Calculated properties

We ran HSE06 on tetragonal lead cadmium sulfide Pb3Cd2S5 in I4/mmm (+1.5% biaxial strain in the (100) plane) (remark: doubtful) and found that its conduction-band effective mass is 0.27 mₑ.
We ran r²SCANh on Ag2SnSiTe4 in P1 (+1.5% uniaxial strain along [010]) and found that its calculated Eg^dir is 0.891 eV.
When monoclinic magnesium cadmium zinc oxide Mg3Cd2Zn3O8 in Cm (at 3 GPa) is calculated with r2SCAN, the distance from Zn to its farthest first-shell neighbor is 1.999 angstrom and the ΔV/V0 is -2.232 %.
When TiNb2AlC2 in P63/mmc is calculated with HSE06, the bulk modulus is 211 GPa.
We ran SCAN on cubic VCd3 intermetallic in Pm-3m (remark: not the ground state) and found that its D(E) averaged from about 0.2 eV below to about 0.2 eV above EF is 0.635 states/eV per atom, its ⟨vF⟩ is 5.007 10⁵ m/s, its spin polarisation in the vicinity of the Fermi level is 24.80 % and its highest spin moment of any atom is 2.731 μ_B.
We ran HSE06 on orthorhombic indium oxide In2O3 in Pnma and found that its unit cell dimension a is 5.779 angstrom, its unit-cell edge length b is 3.184 angstrom, its cell length c is 13.15 angstrom, its mass per unit volume is 7.624 g cm⁻³ and its mean nearest-neighbour (NN) spacing is 2.115 angstrom. In the lab, In2O3 (phase not stated) shows a density of 7.179 g/cm³ (cubic).
When monoclinic HfZrPtS3Se3 in Cm is calculated with r²SCAN+D3(BJ), the mass per unit volume is 6.556 g cm⁻³, the mean nearest-neighbour (NN) spacing is 2.504 angstrom, the unit cell dimension a is 18.36 angstrom, the unit-cell edge length b is 3.683 angstrom, the cell length c is 5.979 angstrom and the β angle of the conventional unit cell is 91.35 °.
We ran SevenNet-l3i5 (machine-learned potential) on hexagonal Gd2O3 and found that its V/N is 14.5 Å³/atom. As measured, Gd2O3 (Ia-3) has a volume of 15.70 Å³/atom (diffraction).
We ran PBEsol on Ti4CuNi in P4/mmm (at 2 GPa) and found that its V/N is 14.3 Å³/atom.
We ran HSE06+D3(BJ) on trigonal Zr5S2Se4Te4 in P3m1 (remark: doubtful: it includes the strain energy of another functional's geometry) and found that its ΔHf is -1.38 eV/atom.
When trigonal calcium magnesium hafnium nitride CaMg2Hf9N3 in P-3m1 is calculated with LDA (remark: doubtful: it includes the strain energy of another functional's geometry), the ΔHf is -0.79 eV/atom.
When Ti3GaC2 in P63/mmc is calculated with PBEsol, the calculated VBM–CBM gap is 0.00 eV.
When tetragonal InAl4As4Sb in I-4m2 (+1.6% biaxial strain in the (001) plane) is calculated with PBEsol, the conduction-band effective mass is 0.09 mₑ.
When tetragonal cesium tantalum selenide Cs3TaSe4 in I-42m is calculated with HSE06, the unit cell dimension a is 7.631 angstrom, the cell length c is 14.11 angstrom, the mass per unit volume is 3.621 g cm⁻³, the mean nearest-neighbour (NN) spacing is 2.842 angstrom, the shortest center-to-vertex distance in the Ta coordination polyhedron is 2.396 angstrom and the distance from Ta to its farthest first-shell neighbor is 2.396 angstrom.
When SnPt3S8 in P-3m1 is calculated with r²SCAN+D3(BJ), the conduction-band effective mass is 0.60 mₑ.
We ran rev-vdW-DF2 on monoclinic W2Re3S6Se4 in Cm (at 8 GPa) and found that its D(E) averaged from about 0.4 eV below to about 0.4 eV above EF is 0.303 states/eV per atom.